Q: What does r²SCAN+D3(BJ) give for γ-GaSe (under 1.5 GPa)?
A: The volume is 23.4 Å³ per atom.
Experimentally, GaSe (P63/mmc) at ambient pressure has a volume of 24.13 Å³/atom (diffraction).

Q: What does PET-OMAD-S (machine-learned potential) give for tetragonal LiIn5S4Se4 [#111] (ε_[110] = -2%, uniaxial)?
A: The volume is 25.8 Å³ per atom.